DFT-r2SCAN gives layered LiCrO$_{2}$ an atomic volume of 9 Å³ per atom. When it is measured, the volume is 8.76 Å³/atom (diffraction).
DFT-r2SCAN predicts that orthorhombic Rb$_{2}$Ir$_{3}$Ge$_{2}$As [No. 63] has a compression modulus of 48 GPa.